Simulation summary

[DFT-r2SCAN] hexagonal RbGeAs (space group P63mc): volume = 29.1 Å³/atom
[DFT-r2SCAN] CdI2-type tin diselenide: electronic permittivity by r2SCAN = 9.21 [measured: electronic permittivity = 10.7 (in the basal plane)]
[DFT-r2SCAN] orthorhombic Mg2Ru2SiB (space group F222): density = 5.40 g/cm³, energy above competing phases = 92 meV/atom, cohesive energy = 4.80 eV/atom, states at Fermi level = 0.33 per eV per atom
[a calculation of effective masses (r2SCAN on HSE06's structure, without spin-orbit coupling)] tetragonal Mg4ScPS4 (space group P42/m): distance from the holes' edge to the other spin's = 0.00 eV, mean mass of the heavier carrier in r2SCAN = 1.00 mₑ
[DFT-r2SCAN] NaVO3 (space group Cc): computed band gap = 2.46 eV [measured: NaVO3 (C2/c): band gap = 3.1 eV (powder, 295 K, diffuse reflectance)]
[a learned potential, quasi-harmonic to first order, on a structure that the potential relaxed and DFT didn't] monoclinic Tm2Cd5Zn2 (space group C2/m): mean linear thermal expansion at 300 K by a learned potential = 19.7 10⁻⁶/K, mean Grüneisen parameter at 300 K by a learned potential = 2.05, thermal pressure coefficient at 300 K by a learned potential = 4.02 MPa/K
[DFT-PBEsol] monoclinic neodymium tantalate (space group P21) (remark: 4f moments left out): magnetic moment = 0.00 μB/atom
[DFT-HSE06] orthorhombic CsGaOCl2 (space group Pbcm): computed band gap = 5.55 eV
[r2SCAN with spin-orbit coupling] BaAgPb (space group P-6m2): mean spin splitting at the Fermi level in r2SCAN = 197 meV
[DFT-r2SCAN] tetragonal cadmium diphosphide (remark: without LO-TO splitting): highest zone-center phonon = 467 cm-1 [measured: highest zone-centre phonon = 465.7 cm⁻¹ (single crystal, infrared reflectance)]
[DFT-r2SCAN] orthorhombic Ba3GeTe (space group Pnma): formation energy = -1.15 eV/atom
[DFT-r2SCAN] trigonal ThPO (space group P-3m1): density = 7.39 g/cm³, cohesive energy = 6.45 eV/atom
[DFT-r2SCAN] MAX-phase Ti2GaC: magnetic moment = 0.00 μB/atom
[DFT-HSE06] tetragonal Tl2BaSnTe4 (space group I-42m): computed least direct gap = 1.00 eV
[DFT-HSE06] tetragonal Na2InAlTe4 (space group I-4): computed least direct gap = 2.54 eV
[DFT-r2SCAN] cubic Zr6BiSb (space group Pm-3): volume = 22.5 Å³/atom
[DFT-r2SCAN] rhombohedral Sc3Mg5Cu5Sn8 (space group R3m): magnetic moment = 0.00 μB/atom
[r2SCAN+rVV10] CsAu2Tl (space group R-3m): formation energy = -0.13 eV/atom
[anisotropic Eliashberg theory in PBEsol] cubic LiCuAs (space group F-43m): superconducting temperature by anisotropic Eliashberg theory = 0.3 K
[DFT-r2SCAN] orthorhombic Y4Pt3Si (space group Pmn21): magnetic moment = 0.00 μB/atom
[DFT-r2SCAN] tetragonal NaIrSn4 (space group I4/mcm): magnetic moment = 0.00 μB/atom
[r2SCAN+D4] monoclinic ScTeI (space group P21/m): distance from the holes' edge to the other spin's = 0.00 eV
[DFT-PBE] orthorhombic Hf2TaN4 (space group Cmmm), wavelength: 633, thickness: 10: yellowness b* = -7, chroma C* = 11, share of sunlight that a flat surface absorbs = 57 %, share of daylight that a film 10 nm thick passes = 56 %, width of the hyperbolic range of photon energy = 0.20 eV
[DFT-HSE06] hexagonal SrHgO2 (space group P63/mmc): electronic permittivity = 3.30, lowest optical vibration at Γ = 26 cm⁻¹, highest vibration at Γ, with the longitudinal shift = 732 cm⁻¹
[DFT-r2SCAN] trigonal LiAlP2Se6 (space group P312): electron effective mass = 0.75 m_e
[r2SCAN+rVV10] Cs2ZnGeCl6 (space group R3m): volume = 26.7 Å³/atom
[DFT-r2SCAN] hexagonal KTa3S6 (space group P-62m): least plasma energy over polarisations = 0.13 eV, share of sunlight that a flat surface absorbs = 73 %, plasmonic quality −ε1/ε2 at 633 nm = 0.00, reflectance at 633 nm = 21 %, transmittance of daylight through a film 10 nm thick = 79 %
[DFT-r2SCAN] orthorhombic MgTi3N4 (space group Cmmm): formation energy = -1.77 eV/atom
[r2SCAN+rVV10, averaged at 300 K] monoclinic BiCr3S6 (space group C2/m): mean hole mass = 0.68 mₑ
[r2SCAN+rVV10] monoclinic PbICl3 (space group C2/m): density = 4.64 g/cm³, energy above competing phases = 47 meV/atom, cohesive energy = 2.63 eV/atom
[DFT-r2SCAN] tetragonal Li4FeSb2 (space group P4122): largest atomic moment = 3.26 μB, magnetisation = 0.00 T, lead of parallel spins over the best other order = -84 meV per magnetic atom
[isotropic Eliashberg theory in PBEsol] orthorhombic YGe2 (space group Cmcm): superconducting temperature by isotropic Eliashberg theory = 2.4 K [measured: YGe2 (Cc (tetragonal), I41/amd): superconducting temperature = 3.8 K]